Calculated properties

SevenNet-0 (machine-learned potential) run on Co3Mo (Pmmn) finished: heat of formation = -0.13 eV per atom [observed: Co3Mo (P63/mmc): formation enthalpy = -21.2 kJ/mol (298 K, solid-electrolyte emf data)]
r²SCAN+rVV10 run on CaTeMoO6 (P-421m) finished: heat of formation = -2.22 eV per atom
HISS run on Zn5S4Te (I-4) finished: conduction-band effective mass = 0.19 m_0
SCAN run on CaO2 (Pna21), (010)-oriented surface, 5.4 Å film finished: VBM depth below vacuum = 3.34 eV
GGA-PBEsol run on PbAgNa2Cl6 (R3), neutral vacancy on the chlorine sublattice (V_Cl) (site 2 of 2), 30-atom cell finished: density of states within about 0.4 eV of the Fermi energy = 0.258 states/eV per atom
MACE-MPA-0 (machine-learned potential) run on La6SbTe3S2 (C2/m), substitutional selenium on the sulfur site (Se_S), 1 in 6 finished: substitutional energy = 0.24 eV
GGA-PBEsol run on YCoSi (P4/nmm), neutral Si-on-Co antisite, 24-atom cell finished: density of states within about 0.4 eV of the Fermi energy = 0.825 states/eV per atom, spin polarization near E_F = 5.12 %, maximum site-projected spin moment = 0.133 μ_B
HSE run on NiNb2 (C2/m) finished: calculated E_g = 0.00 eV